DFT results

PET-OMat-S (machine-learned potential) gives CrPd₂Au (space group P4/mmm) a second-order elastic constant C44 of 90.88 GPa, a Poisson's ratio (Hill) of 0.272, an isotropic aggregate VP of 4.112 km/s, a transverse sound velocity vt of the polycrystalline aggregate of 2.300 km/s and a θD from elastic constants of 305.2 K.
MACE-MPA-0+D3(BJ) (machine-learned potential) gives a neutral oxygen monovacancy (VO) (site 6 of 6) in SrPbTi₂O₆ (space group C2/m) (40-atom cell, from the pure elements) an E_form of 4.21 eV.
SCAN+rVV10 predicts that a neutral antimony monovacancy (VSb) (next to 1 Al and 3 In) in InAl₂As₂Sb (space group P3m1) (48-atom cell, from the pure elements) (remark: doubtful: it includes the strain energy of another functional's geometry) has an E_form of 0.83 eV.
r2SCAN+D3(BJ) gives a 2D sheet of monoclinic gallium monotelluride (2 layers) an electron band mass of 0.26 m0.
HSE12s+SOC predicts that a (110) slab of ScZrZn₂ (space group Fm-3m) (11.6 Å film) has a vacuum work function of 4.02 eV.
HSE06 hybrid DFT predicts that the (11-20) surface of Ti2PdN (space group P63/mmc) (4.4 Å film) has a vacuum work function of 3.61 eV.
MS-PBEl gives a (010) slab of MoSi₃C₄ (space group Cm) (6.1 Å film) a D(E) averaged from about 0.2 eV below to about 0.2 eV above EF of 0.305 states/eV per atom.
HSE06 hybrid DFT gives a (11-20) slab of AgInSe₂ (AISe) (space group R3m) (8.6 Å film) a calculated lowest direct bandgap of 1.536 eV. In the lab, bulk AgInSe2 (chalcopyrite, I-42d) shows a band gap of 1.23 eV (200 K, optical absorption).
HISS predicts that a neutral chlorine monovacancy (VCl) in a sheet of CaMnCl₆ (32-atom cell) has a VBM depth below vacuum of 8.93 eV.
HSE06+D3 predicts that a 2D sheet of TeP₂O₆F₂ (space group P-3) (1 layer) has a VBM depth below vacuum of 8.22 eV.
PET-OMat-S (machine-learned potential) predicts that InGa4As4Sb (space group Cm) (remark: without LO-TO splitting) has a highest optical phonon frequency at Γ of 243 cm^-1.
DFT (PBEsol) gives Gd substituting for La in BaLaNO (space group R3m) (1 in 7) a net magnetic moment of the simulation cell (spin only) of 7 μ_B and a maximum local spin moment of 6.870 μ_B.
r2SCAN+SOC gives the (100) surface of YRh2B2C (space group I4/mmm) (3.7 Å film) a D(E) averaged from about 0.2 eV below to about 0.2 eV above EF of 0.361 states/eV per atom.
LAK predicts that trirutile WV₂O₆ has a D(E) averaged from about 0.4 eV below to about 0.4 eV above EF of 0.246 states/eV per atom, a spin polarisation of the electronic states near the Fermi level of 99.49 % and a maximum local spin moment of 1.806 μ_B. Experimentally, it has an ordered moment of 0.9 μB (for V, neutron powder diffraction).
DFT (PBEsol) predicts that F substituting for N (site 2 of 2) in Nb6CN2 (space group P312) (1 in 6) has a D(E) averaged from about 0.4 eV below to about 0.4 eV above EF of 0.410 states/eV per atom.
r2SCAN meta-GGA predicts that Sr₂Pt₄AlSi₃ (space group C222) has a D(E) averaged from about 0.4 eV below to about 0.4 eV above EF of 0.504 states/eV per atom.